First-principles data

Compound  Space group  System  Method  Remark  Result  experiment
NiMnSSe  -  nanosheet  DFT (LDA)  -  density of states within about 0.2 eV of the Fermi level 0.519 states/eV per atom  -
FePtPdNi  Pmmm  -2.4% biaxial strain in the (001) plane  DFT-PBE  -  density of states within about 0.2 eV of the Fermi level 0.850 states/eV per atom; mean Fermi velocity 3.014 10⁵ m/s; spin polarisation near the Fermi level -60.70 %; largest spin moment on one atom 3.146 μB; energy relative to the unstrained cell 14.10 meV/atom; mean in-plane stress, positive in tension -7.075 GPa  -
AgGaSn  I4mm  +2% biaxial strain in the (001) plane, other dimensions held  DFT-PBEsol  -  density of states within about 0.2 eV of the Fermi level 0.440 states/eV per atom; mean in-plane stress, positive in tension 2.583 GPa  -
tetragonal Pd2BaPAs  No. 99  [001]–[100] shear strain: +1.5%  BLYP  -  density of states within about 0.2 eV of the Fermi level 0.307 states/eV per atom; energy relative to the unstrained cell 0.305 meV/atom; shear stress 0.239 GPa  -
tetragonal Pd2CoSi6  No. 139  -  LDA (VWN)  -  density of states within about 0.2 eV of the Fermi level 0.226 states/eV per atom  -
CuO  F-43m  -  DFT-PBEsol  -  density of states within about 0.2 eV of the Fermi level 1.144 states/eV per atom; mean Fermi velocity 2.836 10⁵ m/s; shear modulus (Hill average) 18.81 GPa; Young's modulus (Hill average) 54.27 GPa; elastic constant C11 168.0 GPa; elastic constant C12 153.8 GPa  CuO (C2/c): shear modulus 47 GPa (polycrystal, measured elastic data extrapolated to full density), Young's modulus 125 GPa (polycrystal, measured elastic data extrapolated to full density)
hexagonal MoHfS4  No. 187  -  DFT (LDA)  doubtful  density of states within about 0.2 eV of the Fermi level 0.149 states/eV per atom  -
rhombohedral RuMn3Ge4  No. 146  pressure: 4 GPa  DFT-PBEsol  -  density of states within about 0.2 eV of the Fermi level 0.585 states/eV per atom; spin polarisation near the Fermi level -15.45 %; largest spin moment on one atom 2.232 μB  -
TaNbTe4  P-6m2  -1% biaxial strain in the (0001) plane  optB88-vdW  -  density of states within about 0.2 eV of the Fermi level 0.977 states/eV per atom  -
WGeSi  I4mm  +1.5% biaxial strain in the (100) plane  DFT-PBE  -  density of states within about 0.2 eV of the Fermi level 0.205 states/eV per atom; mean Fermi velocity 4.676 10⁵ m/s  -
monoclinic Ni3TaGeSi3  No. 6  +1.5% (001) biaxial strain, out-of-plane dimension fixed  DFT-PBE  -  density of states within about 0.2 eV of the Fermi level 0.438 states/eV per atom; energy relative to the unstrained cell 6.621 meV/atom; mean in-plane stress, positive in tension 4.610 GPa  -
trigonal AlInAs2  No. 164  -  r²SCAN+D3(BJ)  -  density of states within about 0.2 eV of the Fermi level 0.323 states/eV per atom; mean Fermi velocity 6.154 10⁵ m/s  -
α-thallium  -  pressure: 4.5 GPa  DFT-PBE  -  density of states within about 0.2 eV of the Fermi level 0.411 states/eV per atom; mean Fermi velocity 11.73 10⁵ m/s; Drude plasma energy (mean over directions) 8.223 eV; Drude plasma energy (in the basal plane) 7.707 eV; Drude plasma energy (along c) 9.169 eV; resistivity times mean free path, ρλ (mean over directions) 9.958 10⁻¹⁶ Ω m²  -
CsCl-type CoSi  Pm-3m  -  DFT-PBEsol  -  density of states within about 0.2 eV of the Fermi level 0.893 states/eV per atom; spin polarisation near the Fermi level -53.35 %; largest spin moment on one atom 0.473 μB  -
trigonal GeSSe  No. 164  -  DFT (LDA)  -  density of states within about 0.2 eV of the Fermi level 0.221 states/eV per atom; shear modulus (Hill average) 21.62 GPa; Young's modulus (Hill average) 55.53 GPa; elastic constant C11 135.6 GPa; elastic constant C12 54.45 GPa; elastic constant C13 19.32 GPa  -
hexagonal AuRbTe2  No. 194  at the lattice parameters of RbYTe2  DFT-PBE  -  density of states within about 0.2 eV of the Fermi level 1.176 states/eV per atom  -
hexagonal silicon carbide  No. 187  -  r²SCAN+rVV10  -  density of states within about 0.2 eV of the Fermi level 0.263 states/eV per atom; mean Fermi velocity 11.40 10⁵ m/s  -
hexagonal TiGe  No. 194  -  DFT-PBEsol  doubtful  density of states within about 0.2 eV of the Fermi level 0.453 states/eV per atom  -
TiNb2CN2  I4mm  +0.8% uniaxial strain along [001]  DFT-PBE  -  density of states within about 0.2 eV of the Fermi level 0.412 states/eV per atom; energy relative to the unstrained cell 1.091 meV/atom; uniaxial stress, positive in tension 4.055 GPa  -
tetragonal Ni3Co3FeMn  No. 99  -  DFT-r2SCAN  -  density of states within about 0.2 eV of the Fermi level 0.645 states/eV per atom; spin polarisation near the Fermi level -54.57 %; largest spin moment on one atom 3.339 μB  -
cubic SnInPt  No. 216  -  revPBE  -  density of states within about 0.2 eV of the Fermi level 0.312 states/eV per atom; mean Fermi velocity 10.65 10⁵ m/s  -
MoTaS4  -  nanosheet  r²SCAN+rVV10  -  density of states within about 0.2 eV of the Fermi level 0.394 states/eV per atom  -
orthorhombic Ti3WSi4  No. 25  pressure: 4 GPa  DFT (LDA)  -  density of states within about 0.2 eV of the Fermi level 0.504 states/eV per atom  -
rhombohedral FeCu3Si4  No. 146  -  DFT-PBEsol  -  density of states within about 0.2 eV of the Fermi level 0.443 states/eV per atom  -
orthorhombic Mo2W2TiHf  No. 44  -  DFT-PBEsol  -  density of states within about 0.2 eV of the Fermi level 0.488 states/eV per atom  -
tetragonal Co2Fe2N  No. 123  -  DFT-PBE  -  density of states within about 0.2 eV of the Fermi level 0.915 states/eV per atom; spin polarisation near the Fermi level -46.90 %; largest spin moment on one atom 2.370 μB  -
hexagonal TiZrN2  No. 187  (0001) plane strained biaxially by -1.5%  DFT (LDA)  -  density of states within about 0.2 eV of the Fermi level 0.284 states/eV per atom; energy relative to the unstrained cell 9.616 meV/atom; mean in-plane stress, positive in tension -9.973 GPa  -
trigonal WTaS2Se2  No. 156  (0001) plane strained biaxially by +0.75%  rVV10  doubtful: the average over energy may be far from the value at the Fermi level itself, and can even change the other way  density of states within about 0.2 eV of the Fermi level 0.468 states/eV per atom  -
trigonal AlB3N2Sb2  No. 156  -  DFT (LDA)  -  density of states within about 0.2 eV of the Fermi level 0.207 states/eV per atom  -
hexagonal CuTiSb  No. 194  -  vdW-DF  -  density of states within about 0.2 eV of the Fermi level 1.194 states/eV per atom  -
trigonal AgLi2HF2  No. 164  -2.25% (0001) biaxial strain, out-of-plane dimension fixed  DFT-PBE  doubtful  density of states within about 0.2 eV of the Fermi level 0.057 states/eV per atom  -
Ti4AlSi3  Pm  -  DFT-PBEsol  -  density of states within about 0.2 eV of the Fermi level 0.517 states/eV per atom  -